First-principles data

NaCu3ZrSe2S2 (space group Cmm2)
functional: HSE06 hybrid DFT
calculated bandgap: 2.60 eV

1T-PdSe2 (space group P-3m1)
functional: r2SCAN+rVV10
cell volume per atom: 19.9 Å^3/atom
experimental value: PdSe2 (Pbca): volume = 21.20 Å³/atom (diffraction)

ordered Al0.2Ga0.8P0.2As0.8 (space group R3m)
functional: PET-MAD-S 1.6 (machine-learned potential)
single-crystal elastic constant C44: 36.69 GPa
ν (Hill average): 0.242
Vickers hardness predicted by an empirical model: 6.311 GPa
longitudinal sound velocity vl (polycrystalline): 5.090 km/s
transverse elastic wave velocity in the polycrystal: 2.970 km/s
ΘD (elastic): 348.4 K

Cs2IrF6 (space group Fm-3m), (111)-plane biaxial strain: +3%
functional: AM05
average DOS within approximately ±0.2 eV of the Fermi level: 0.919 states/eV per atom
spin polarisation in the vicinity of the Fermi level: -97.90 %
largest single-site spin moment (m_max): 0.699 μ_B

CoZn2Ge (space group P63/mmc)
functional: r2SCAN meta-GGA
average DOS within approximately ±0.2 eV of the Fermi level: 0.257 states/eV per atom

YSc4GaN6 (space group P2/m)
functional: DFT (PBEsol)
cell volume per atom: 11.5 Å^3/atom

CaNi2Al (space group P4/mmm)
functional: r2SCAN+rVV10
calculated bandgap: 0.00 eV

Fe5Sn (space group P-3m1)
functional: r2SCAN meta-GGA
cell volume per atom: 13.3 Å^3/atom

CaYLi2Sn2 (space group P-3m1)
functional: SOGGA
cell volume per atom: 23.4 Å^3/atom

Ca8Bi3PO2 (space group Amm2)
functional: HSE06 hybrid DFT
E_f: -1.65 eV per atom

Al2Se3 (space group Pna21), at 6 GPa
functional: DFT (PBEsol)
calculated bandgap: 0.68 eV
experimental value: Al2Se3 (wurtzite, P63mc) at ambient pressure: band gap = 3.1 eV (298 K)

C10H8BrN3O2 (space group P21/m), (001)-plane biaxial strain: -2%
functional: vdW-DF-cx
remark: doubtful
directionally averaged hole effective mass (harmonic mean): 4.000 m_e

Ir2Tl5 (space group C2/c)
functional: PET-OMat-S (machine-learned potential)
K0: 54 GPa

BaBi2S6 (space group P-31m)
functional: MACE-MPA-0 (machine-learned potential)
lowest optical phonon frequency at Γ (imaginary shown as negative): -54.79 cm^-1

TiVPb2S8 (space group P-3m1)
functional: rVV10
lowest optical phonon frequency at Γ (imaginary shown as negative): -151.3 cm^-1

C20H20F6O4PS12 (space group P-1)
functional: r2SCAN+D3(BJ)
unit-cell parameter b: 8.905 Å
c: 15.88 Å
theoretical density: 1.925 g/cm^3
mean distance to the closest neighbouring atom: 1.326 Å
min. O–1NN distance: 1.392 Å
maximum distance from O to its first-shell neighbors: 1.441 Å
experimental value: a = 5.781, b = 9.22, c = 15.784 Å (single crystal, 293 K, single-crystal X-ray diffraction, on the paper's own axes)